Calculated properties

We ran r2SCAN+rVV10 on Ni substituting for Cu (site 3 of 3) in Mg3IrCu2 in P-3m1 (1 in 12) and found that its density of states within about 0.4 eV of the Fermi energy is 0.335 states/eV per atom. We ran r2SCAN on the (100) surface of KBiO2 in C2/c (6.4 Å film) and found that its E_vac − E_VBM is 5.25 eV. When CoNiAs in P-62m is calculated with HSE06, the calculated band-gap energy is 0.00 eV. We ran HSE06 on Rh substituting for Ti in TiCr2 in Fd-3m (1 in 8) and found that its ΔE_sub is 0.65 eV. We ran WC on a neutral Al-on-Mo antisite (site 3 of 3) in NbMo3Al2C2 in P3m1 (32-atom cell, from the pure elements) (remark: doubtful: it includes the strain energy of another functional's geometry) and found that its energy of formation is 1.03 eV. We ran r2SCAN on the (100) surface of RuRh2Pt in I-4m2 (9.5 Å film) and found that its average nearest-neighbour interatomic distance is 2.635 Å, its film thickness (nucleus to nucleus) is 7.557 Å and its shortest interatomic contact is 2.600 Å. When Sc2Co3Ga in R-3m is calculated with PBEsol+SOC, the density of states within about 0.4 eV of the Fermi energy is 1.253 states/eV per atom. We ran HSE06 on the (010) surface of Ti2N2O in Cmc21 (6.0 Å film) and found that its calculated min. direct gap is 3.384 eV. When a neutral Fe vacancy (site 4 of 4) in Fe15Pd in Pm-3m (32-atom cell, Fe-rich) is calculated with PET-OMat-S (machine-learned potential), the energy of formation is 2.02 eV. When Co4Ni2Al9 in R3 is calculated with PBEsol, the mean atomic volume is 13.4 Å^3/atom. When a neutral vacancy on the nitrogen sublattice (next to 4 Cr and 2 Ti) in CrTi3C2N2 in P4mm (32-site supercell) is calculated with r2SCAN, the avg. 1NN radial relaxation around the defect (+ outward, − inward) is 0.038 Å and the maximum atomic displacement in the host lattice is 0.079 Å. When Ca4Al3GaAs4O4 in Cm is calculated with r2SCAN+D3(BJ), the orientationally averaged effective hole mass (harmonic average) is 0.302 m0. When the (110) CV2 surface in Pbcn (3.5 Å thick film) is calculated with HSE06, the calculated band-gap energy is 0.00 eV. Experiment gives bulk VC0.5 (alloy, orthorhombic, Pbcn) a band gap of 0 eV (a metal, no gap). We ran HSE06 on Mn2O3 in Ia-3 and found that its calculated maximum bandgap in the neighbourhood of the Fermi energy is 1.222 eV, its calculated E_gap (HOMO-LUMO) is 0.000 eV and its maximum spin magnetic moment on a single atom is 3.894 μ_B. Measurements on Mn2O3 (Ia-3) find a band gap of 1.4 eV (film, optical absorptance). Measurements on Mn2O3 (Pbca) find an ordered moment of 4.2 μB (for Mn, 2 K, neutron powder diffraction). When Ba6Au3Sb2As in Immm is calculated with HSE06, the crystal density is 7.021 g/cc, the average nearest-neighbour interatomic distance is 3.490 Å, the unit-cell edge length a is 5.778 Å, the unit cell dimension b is 8.186 Å, the c-axis length is 17.33 Å and the average distance from Sb to its 8 nearest neighbors is 3.578 Å. When a neutral Ge-on-Co antisite (5-fold site) in Y2Co3AlGe4 in P-4m2 (30-atom cell) is calculated with PBEsol, the density of states within about 0.4 eV of the Fermi energy is 0.551 states/eV per atom, the net spin magnetic moment per cell is 0.000 μ_B and the maximum spin magnetic moment on a single atom is 0.000 μ_B. We ran AM05 on ZrWCoSi2 in I-4m2 and found that its density of states within about 0.4 eV of the Fermi energy is 0.890 states/eV per atom, its spin polarization around the Fermi energy is -19.60 % and its maximum spin magnetic moment on a single atom is 0.919 μ_B. We ran PBEsol on the (110) Fe5PtPd3Ni surface in P4mm (7.5 Å thick film) and found that its magnetization M is 1.69 μ_B/atom. When rubidium replacing potassium in KTe3O6F in R-3 (site fraction 1/4) is calculated with HSE06, the ΔE_sub is 0.04 eV. We ran MS-B86bl on hafnium replacing bismuth in BiRhF6 in R-3 (site fraction 1/4) and found that its net spin magnetic moment per cell is 1 μ_B and its maximum spin magnetic moment on a single atom is 0.283 μ_B. When platinum replacing nickel (site 3 of 3) in PdNi5 in P-3m1 (Pt doping level: 20%) is calculated with LDA (VWN), the density of states within about 0.4 eV of the Fermi energy is 1.559 states/eV per atom, the spin polarization around the Fermi energy is -53.06 %, the net spin magnetic moment per cell is 3.095 μ_B and the maximum spin magnetic moment on a single atom is 0.733 μ_B. When the (101) Ni8P surface in I4/mmm (9.4 Å thick film) is calculated with HSE06 (remark: doubtful: it includes the strain energy of another functional's geometry), the γ_surf is 1.49 J m-2. When bismuth replacing platinum in Ca7CuPt2O12 in C2 (site fraction 1/4) is calculated with Hartree-Fock (remark: doubtful), the calculated maximum bandgap in the neighbourhood of the Fermi energy is 10.99 eV. When Hg6Te5Se in Pm is calculated with PBEsol, the formation energy is -0.12 eV per atom.